First-principles data

1. Er2Pd5Au5 (space group C2/m): r²SCAN bulk modulus B<sub>0</sub> 145 GPa
2. CaTi2Ir2 (space group I4/mmm), (103) surface: r²SCAN+rVV10 E<sub>vac</sub> − E<sub>F</sub> 3.50 eV
3. La<sub>3</sub>Ni<sub>4</sub>P<sub>4</sub> (space group Immm), (0 1 3) surface, no spin: r²SCAN surface energy γ 1.13 J/m^2
4. Zr<sub>2</sub>GeAsTe<sub>2</sub> (space group P-4m2): r²SCAN+D4 cell volume per atom 24.0 Å3/atom
5. orthorhombic TbCoO<sub>3</sub>: r²SCAN+rVV10 cell volume per atom 10.2 Å3/atom [experiment: volume 10.42 Å³/atom (diffraction)]
6. Hg2CdTe2Se (space group Cmc21), interstitial F: the study of a defect (r²SCAN+rVV10, against HSE06's band edges) energy of formation of the defect with the Fermi energy at the gap centre, in the growth limit that favours it 1.13 eV, interstitial E<sub>f</sub> at E<sub>F</sub> = E<sub>g</sub>/2 (elemental chemical potential) -2.03 eV
7. Y11Rh4In9 (space group Cmmm): r²SCAN surface energy for the energetically favored orientation and termination 1.01 J/m^2
8. Ba<sub>3</sub>In<sub>2</sub>O<sub>5</sub>F<sub>2</sub> (space group I4/mmm): G0W0 with spin-orbit coupling calculated bandgap 3.95 eV
9. MgPo (space group F-43m): r²SCAN ion-clamped dielectric constant (r²SCAN) 6.05
10. MgMnTe<sub>2</sub> (space group P-3m1): r²SCAN+rVV10 formation energy -0.76 eV/atom
11. WMo (space group Cmmm), (1 3 0) surface: r²SCAN surface energy γ 3.58 J/m^2
12. BaCa<sub>26</sub>O<sub>27</sub> (space group Fm-3m): r²SCAN0 formation energy -3.17 eV/atom